Calculated properties

compound & space group & case & method & remark & result & experimental value \\
\hline
Zr$_{3}$Ru$_{3}$Si$_{2}$Ge & P$\bar{6}$2m & P$\bar{6}$2m-type order, 50% pairs of dissimilar atoms & DFT (r2SCAN) & - & density of states within about 0.4 eV of the Fermi energy 0.428 states/eV per atom & - \\
AuIn$_{3}$Bi$_{3}$ & I4mm & - & DFT (r2SCAN) & doubtful & density of states within about 0.2 eV of the Fermi energy 0.427 states/eV per atom & - \\
Mo$_{2}$SbTe$_{3}$ & P$\bar{3}$m1 & - & r2SCAN+rVV10 & - & atomic volume 24.2 Å³/atom & - \\
TaMnSe5 & P21/m & +1.5% uniaxial strain along [010], other dimensions held & HSE12s & not the ground state & magnetic moment 0.55 μB per atom & - \\
C$_{4}$H$_{24}$Cl$_{2}$N$_{8}$NiO$_{8}$Se$_{4}$ & P$\bar{1}$ & - & rVV10 & doubtful & average electron effective mass 2.29 m₀ & - \\
CdSnAs$_{2}$ & Cm & - & HSEsol & - & calculated VBM–CBM gap 0.00 eV & CdSnAs2 (chalcopyrite, I-42d): band gap = 0.26 eV (298 K) \\
Cs$_{4}$RbAuO$_{2}$Se & P4/mmm & - & SevenNet-l3i5 (machine-learned potential) & - & elastic stiffness coefficient c$_{44}$ 3.45 GPa; isotropic Poisson ratio (VRH) 0.352; polycrystalline longitudinal sound velocity 2.534 km/s; transverse acoustic velocity v$_{T}$ in polycrystalline form 1.212 km/s; Debye temperature from elastic wave velocities 120.7 K & - \\
In$_{4}$AlN$_{4}$As & R3m & uniaxially strained by +2.4% along [0001], zero transverse strain & DFT (r2SCAN) & - & uniaxial stress (tension positive) 5.366 GPa & - \\
TaP & Cmcm & +2% equibiaxial strain in (001), other strain components zero & SevenNet-0 (machine-learned potential) & doubtful: it relaxed to a cell whose proportions differ from the given one's by over 8% & ΔE vs. the undeformed cell 16.43 meV/atom; ⟨σ$_{∥}$⟩ (tension positive) 8.156 GPa & - \\
RuCo$_{2}$Pt$_{5}$Ni$_{2}$ & P2/m & - & DFT (PBEsol) & - & K$_{0}$ 262 GPa & - \\
Sc$_{2}$VAsO$_{8}$ & I$\bar{4}$ & -1% [001] uniaxial strain & DFT (r2SCAN) & - & atomic volume 10.4 Å³/atom & - \\
Al3B4N6As & R3m & +1.6% biaxial strain in the (0001) plane & DFT (PBEsol) & - & atomic volume 9.2 Å³/atom & - \\
W3S2Se2Te2 & P3m1 & - & GW (G0W0@HSE06) & - & calculated VBM–CBM gap 1.19 eV & - \\
Na2Se & Pn-3m & - & DFT (PBEsol) & - & atomic volume 40.3 Å³/atom & Na2Se (Fm-3m): volume = 26.31 Å³/atom (diffraction) \\
Fe$_{14}$CoNi & I4/mmm & -1% (001) biaxial strain & DFT (PBEsol) & - & strain perpendicular to the (001) plane 1.093 % & - \\
Ta4ReSe10 & Cm & - & BEEF-vdW & - & formation energy per atom -0.70 eV/atom & - \\
InCuTiCl$_{6}$ & P312 & +0.75% (0001) biaxial strain & hybrid DFT (HSE06) & - & a 6.499 Å; cell parameter along the c axis 6.802 Å; density ρ 2.930 g/cm^3; average nearest-neighbor distance 2.464 Å; d$_{min}$(Cu–first shell) 2.558 Å; maximum distance from Cu to its first-shell neighbors 2.558 Å & - \\
CoAu2AgIn & P3m1 & - & MACE-MPA-0 (machine-learned potential) & - & lowest zone-centre optic mode frequency (negative when imaginary) 53.52 cm-1 & - \\
ZrTeSe$_{4}$ & C2/m & - & rev-vdW-DF2 & - & average electron effective mass 0.12 m₀ & - \\
C18H16N2O4 & P-1 & - & PBEsol+D3(BJ) & doubtful & average electron effective mass 3.02 m₀ & - \\
Na$_{2}$CaBe$_{2}$F$_{8}$ & R$\bar{3}$m & - & DFT (r2SCAN) & - & average electron effective mass 0.62 m₀ & - \\
TaCoPd$_{6}$ & P$\bar{6}$m2 & - & hybrid DFT (HSE06) & - & largest atomic spin magnetic moment 2.397 Bohr magnetons & - \\
Ga$_{4}$NP$_{2}$As & P3m1 & P3m1-type order, 10% pairs of dissimilar atoms & DFT (PBEsol) & - & configurational energy relative to the ordered P3m1 structure containing 20% unlike pairs -0.819 meV/atom & - \\
MoIrCo$_{5}$Al & Amm2 & -1% (100) biaxial strain & DFT (LDA) & - & calculated VBM–CBM gap 0.00 eV & - \\
Cu2CdSnS2Se2 & Fmm2 & - & hybrid DFT (HSE06) & - & a 8.090 Å; b lattice parameter 8.138 Å; cell parameter along the c axis 11.23 Å; density ρ 5.211 g/cm^3; average nearest-neighbor distance 2.409 Å & - \\
Cr$_{6}$NiPt & Pm$\bar{3}$ & - & DFT (r2SCAN) & - & density of states within about 0.2 eV of the Fermi energy 1.399 states/eV per atom & - \\
KAg$_{3}$CdC$_{6}$N$_{6}$ & P312 & - & hybrid DFT (HSE06) & - & a 7.190 Å; cell parameter along the c axis 8.233 Å; density ρ 2.844 g/cm^3; average nearest-neighbor distance 1.495 Å & - \\
Y4SnGeSe2 & P2/m & - & LAK & - & atomic volume 27.3 Å³/atom & - \\
CaAl$_{2}$As$_{2}$ & P6$_{3}$/mmc & lattice fixed to that of CaTl$_{2}$As$_{2}$ & evGW0@r2SCAN & - & calculated minimum direct band gap 0.538 eV & - \\
PtZn$_{7}$ & Fm$\bar{3}$m & - & SevenNet-0 (machine-learned potential) & - & formation energy per atom -0.18 eV/atom & - \\
LuGaSn$_{2}$ & P4/nmm & - & WC & - & density of states within about 0.2 eV of the Fermi energy 0.419 states/eV per atom & - \\
Ti$_{2}$Ni & I4/mcm & - & PET-OMat-S (machine-learned potential) & - & elastic stiffness coefficient c$_{11}$ 132.4 GPa; elastic stiffness coefficient c$_{12}$ 157.7 GPa; elastic stiffness coefficient c$_{13}$ 93.23 GPa; elastic stiffness coefficient c$_{33}$ 190.9 GPa; elastic stiffness coefficient c$_{44}$ 11.94 GPa & - \\